{"compound": "HfZrCu3", "space_group": "Cmcm", "system": "(001) surface, 8.4 Å film", "method": "vdW-DF3-opt2", "mean density of states in a window of roughly ±0.2 eV centred on EF [states/eV per atom]": 0.929}
{"compound": "Ga6AsSb5", "space_group": "#146", "system": "Pb atom occupying a Ga lattice site (Pb_{Ga}) (site 4 of 4), substituted fraction x = 1/12", "method": "SevenNet-0 (machine-learned potential)", "substitutional energy [eV]": 0.72}
{"compound": "MnAlTe4", "space_group": "P2/m", "system": "sheet, 1 layer", "method": "r2SCAN+rVV10", "net magnetic moment μ [μ_B/atom]": 0.46}
{"compound": "AlRu2Si", "space_group": "#123", "system": "Cu atom occupying a Ru lattice site (Cu_{Ru}), substituted fraction x = 1/16", "method": "PBEsol", "mean density of states in a window of roughly ±0.4 eV centred on EF [states/eV per atom]": 0.311}
{"compound": "V2MoPd", "system": "(110) film, about 11 Å thick", "method": "PBEsol", "calculated energy gap [eV]": 0.00}
{"compound": "Ca3Mg4La", "space_group": "P4/mmm", "method": "r2SCAN+rVV10", "mean density of states in a window of roughly ±0.4 eV centred on EF [states/eV per atom]": 0.893}
{"compound": "Mn4N", "space_group": "#221", "system": "Bi atom occupying a Mn lattice site (Bi_{Mn}) (12-fold site), 6.25% Bi doping", "method": "vdW-DF-cx", "remark": "doubtful", "mean density of states in a window of roughly ±0.4 eV centred on EF [states/eV per atom]": 0.978, "spin polarization ratio near the Fermi energy [%]": 15.44, "net magnetic moment of the simulation cell (spin only) [μ_B]": 0.890, "maximum atom-resolved spin moment [μ_B]": 2.653}
{"compound": "Ca4SiGeO8", "space_group": "#65", "method": "r2SCAN", "effective mass of electrons [m₀]": 0.48}
{"compound": "CoRu5MoW", "space_group": "#38", "system": "neutral W-on-Co antisite (W_{Co}), 32 atoms per supercell, pure elements as reference", "method": "r2SCAN+rVV10", "formation enthalpy [eV]": 0.71}
{"compound": "InKSbH", "space_group": "#160", "method": "r2SCAN", "formation energy [eV atom⁻¹]": -0.38}
{"compound": "Ta2O5", "space_group": "#12", "experimental value": "Ta2O5 (phase not stated): formation enthalpy -2090 kJ/mol, or -3.09 eV/atom (298 K)", "method": "r2SCAN", "remark": "doubtful: it relaxed to a cell whose proportions differ from the given one's by over 8%", "formation energy [eV atom⁻¹]": -2.96}
{"compound": "3R-CuLaO2", "system": "Eu atom occupying a La lattice site (Eu_{La}), 25% Eu doping", "method": "HISS", "calculated energy gap between occupied and unoccupied states [eV]": 3.571, "net magnetic moment of the simulation cell (spin only) [μ_B]": 6, "maximum atom-resolved spin moment [μ_B]": 5.965}
{"compound": "Pd8SbP2", "space_group": "C2/m", "system": "(100) surface, 10.6 Å film", "method": "HSEsol", "remark": "doubtful: it includes the strain energy of another functional's geometry", "γ_surf [J m⁻²]": 1.32}
{"compound": "PtPd3Al3Ge", "space_group": "R3", "system": "In substituting for Pd, 1 in 12", "method": "SevenNet-l3i5 (machine-learned potential)", "substitutional energy [eV]": 2.30}
{"compound": "BiSnCsBr6", "space_group": "#163", "method": "PBEsol", "formation energy [eV atom⁻¹]": -1.15}
{"compound": "VLaO4 (001)", "space_group": "#88", "system": "slab thickness = 5.9 Å", "experimental value": "VLaO4 (P21/c): optical gap 3.4 eV (roughly, from a Tauc plot that assumes an indirect gap, at room temperature, by diffuse reflectance, on a polycrystal)", "method": "HISS+SOC", "calculated energy gap [eV]": 5.72}
{"compound": "Pd2P", "space_group": "#157", "system": "Cu atom occupying a Pd lattice site (Cu_{Pd}) (11-fold site), substituted fraction x = 1/18", "method": "HSE06", "mean density of states in a window of roughly ±0.4 eV centred on EF [states/eV per atom]": 0.375}
{"compound": "GaInNSb", "space_group": "#31", "method": "r2SCAN+SOC", "average volume per atom [Å^3/atom]": 21.2}
{"compound": "ordered Hg0.75Zn0.25S", "system": "(010) thin film, thickness: approx. 8 Å, indexing: ordered cell, substitution: Se for outermost S", "method": "PBEsol", "E_vac − E_VBM [eV]": 5.45}
{"compound": "Pt3Pd2Co4Fe", "space_group": "#25", "method": "PET-OMat-S (machine-learned potential)", "polycrystalline transverse sound velocity [km s⁻¹]": 2.568, "elastic-constant Debye temperature TD [K]": 356.7}
{"compound": "ScY2N3 (010)", "space_group": "#71", "system": "slab thickness = 9.5 Å", "method": "r2SCAN+SOC", "electron affinity [eV]": 2.71}
{"compound": "Al3Ni2Ru", "space_group": "#123", "method": "LDA", "remark": "doubtful: it includes the strain energy of another functional's geometry", "formation energy [eV atom⁻¹]": -0.68}
{"compound": "FeNb2S6", "space_group": "Cm", "method": "r2SCAN+D3(BJ)", "bulk modulus B [GPa]": 52}
{"compound": "In2NAs (110)", "space_group": "#26", "system": "slab thickness = 16.9 Å", "method": "HSE06", "remark": "doubtful: it includes the strain energy of another functional's geometry", "γ_surf [J m⁻²]": 0.48}